At the DFT (r2SCAN) level, wurtzite InSb in P63mc shows an average volume per atom of 35.2 Å³/atom. In the lab, InSb (F-43m) shows a volume of 33.85 Å³/atom (diffraction).
According to DFT (r2SCAN), KPt2InS6 in C2/m has an average volume per atom of 26.0 Å³/atom.
At the r2SCAN+rVV10 level, Au(AsF6)F2 in No. 2 shows an average volume per atom of 13.9 Å³/atom.
According to r2SCAN+rVV10, MnBr3 in R3 has an average volume per atom of 27.1 Å³/atom.
At the DFT (r2SCAN) level, Sc4NiSi5 in No. 59 shows an average volume per atom of 16.8 Å³/atom.
At the DFT (r2SCAN) level, ScIr4Zn3 in No. 229 shows an average volume per atom of 14.2 Å³/atom.
At the r2SCAN+U level, CoV2O6 in No. 15 shows an average volume per atom of 10.4 Å³/atom. As measured, CoV2O6 (C2) has a volume of 11.12 Å³/atom (diffraction).
At the DFT (PBE) level, CuSe2O5 in C2/c shows an average volume per atom of 16.2 Å³/atom. Experiment gives it a volume of 13.97 Å³/atom (292 K, diffraction).